Calculated properties

In the lab, unstrained BN (hexagonal, P63/mmc) shows a highest zone-centre phonon of 1370 cm⁻¹ (Lorentz oscillator parameters from literature infrared data). LDA gives boron nitride (P-6m2) (+3% (0001) biaxial strain, out-of-plane dimension fixed) (remark: without LO-TO splitting) an ω_max(Γ) of 1236 cm^-1.
SevenNet-l3i5 (machine-learned potential) predicts that SnSi2Ge3 (P3m1) (+1% uniaxial strain along [0001]) (remark: without LO-TO splitting) has an ω_max(Γ) of 331 cm^-1.
PET-OMAD-S (machine-learned potential) predicts that PdCuAl2 (P-3m1) (on the lattice of AuCuAl2) (remark: without LO-TO splitting) has an ω_max(Γ) of 245 cm^-1.
PET-OMat-S (machine-learned potential) gives MoAu7 (Fm-3m) (remark: without LO-TO splitting) an ω_max(Γ) of 154 cm^-1.
Experiment gives SrC2 (I4/mmm) a highest zone-centre phonon of 1850 cm⁻¹ (powder). r2SCAN gives tetragonal strontium carbide (remark: without LO-TO splitting) an ω_max(Γ) of 1904 cm^-1.
MACE-MPA-0 (machine-learned potential) gives ordered Ta0.5Nb0.5P (Cm) (remark: without LO-TO splitting) an ω_max(Γ) of 254 cm^-1.
SevenNet-l3i5 (machine-learned potential) predicts that SnPbSSe (P3m1) (remark: without LO-TO splitting) has an ω_max(Γ) of 201 cm^-1.
PET-OMat-S (machine-learned potential) gives Mg5HgS6 (P3m1) (remark: without LO-TO splitting) an ω_max(Γ) of 381 cm^-1.
optB88-vdW gives 1T-NbSe2 (P-3m1) (remark: without LO-TO splitting) an ω_max(Γ) of 298 cm^-1.
SevenNet-l3i5 (machine-learned potential) gives Ir2Si3 (P-3m1) (remark: without LO-TO splitting) an ω_max(Γ) of 325 cm^-1.
PBEsol predicts that C15 SrRh2 (remark: without LO-TO splitting) has an ω_max(Γ) of 226 cm^-1.
PBE predicts that rock-salt titanium nitride (Fm-3m) (+1.5% (110) biaxial strain, out-of-plane dimension fixed) (remark: without LO-TO splitting) has an ω_max(Γ) of 482 cm^-1.
LDA gives KScO2 (R-3m) (-1.5% uniaxial strain along [1-100]) (remark: without LO-TO splitting) an ω_max(Γ) of 546 cm^-1.
PET-OMat-S (machine-learned potential) predicts that CoCuSnBi (P3m1) (remark: without LO-TO splitting) has an ω_max(Γ) of 211 cm^-1.
SevenNet-l3i5 (machine-learned potential) predicts that Zr5TiN6 (P-3m1) (remark: without LO-TO splitting) has an ω_max(Γ) of 555 cm^-1.
MACE-MPA-0 (machine-learned potential) predicts that GeHfO4 (P-6m2) (remark: without LO-TO splitting) has an ω_max(Γ) of 935 cm^-1.
rVV10 predicts that PbZnSe2 (P6_3mc) (remark: without LO-TO splitting) has an ω_max(Γ) of 218 cm^-1.
PBE+D3 predicts that Li2InPb (Fm-3m) (remark: without LO-TO splitting) has an ω_max(Γ) of 273 cm^-1.
SevenNet-0 (machine-learned potential) gives barium lanthanum indate (I4mm) (remark: without LO-TO splitting) an ω_max(Γ) of 595 cm^-1.
When unstrained GaSb (zinc blende, F-43m) is measured, the highest zone-centre phonon is 225.6 cm⁻¹ (Raman scattering). PET-MAD-S 1.6+D3(BJ) (machine-learned potential) predicts that gallium antimonide-I ((001) in-plane biaxial strain of -1%) (remark: without LO-TO splitting) has an ω_max(Γ) of 230 cm^-1.
r²SCAN+rVV10 predicts that HfPtS2Se2 (Pm) (remark: without LO-TO splitting) has an ω_max(Γ) of 331 cm^-1.
PBE+D3(BJ) gives WSeTe (P6_3mc) (-1% uniaxial strain parallel to [11-20]) (remark: without LO-TO splitting) an ω_max(Γ) of 281 cm^-1.
Experiment gives BeBr2 (Ibam) a highest zone-centre phonon of 585 cm⁻¹ (powder, Raman spectroscopy). PBE+D3(BJ) predicts that BeBr2 (Ibam) (remark: without LO-TO splitting) has an ω_max(Γ) of 590 cm^-1.
MACE-MPA-0 (machine-learned potential) predicts that In4AlP4As (Imm2) (remark: without LO-TO splitting) has an ω_max(Γ) of 373 cm^-1.
RPBE predicts that CuAu-ordered GaP0.5As0.5 (remark: without LO-TO splitting) has an ω_max(Γ) of 323 cm^-1.
PBEsol gives rock-salt SnP (Fm-3m) (remark: without LO-TO splitting) an ω_max(Γ) of 140 cm^-1.
PBE+D2 predicts that α-magnesium chloride ((0001) in-plane biaxial strain of -1.2%) (remark: without LO-TO splitting) has an ω_max(Γ) of 352 cm^-1.
PET-OMAD-S (machine-learned potential) predicts that SrBiO2I (Cmcm) (-1% uniaxial strain parallel to [100]) (remark: without LO-TO splitting) has an ω_max(Γ) of 509 cm^-1.
PBE+rVV10L gives CuAl (P4/mmm) (remark: without LO-TO splitting) an ω_max(Γ) of 255 cm^-1.
MACE-MPA-0 (machine-learned potential) predicts that VZr2N3 (I4/mmm) (remark: without LO-TO splitting) has an ω_max(Γ) of 574 cm^-1.
PBE gives NbSi (Cmmm) (remark: without LO-TO splitting) an ω_max(Γ) of 396 cm^-1.
PBEsol predicts that HgZnSeTe (R3m) (remark: without LO-TO splitting) has an ω_max(Γ) of 174 cm^-1.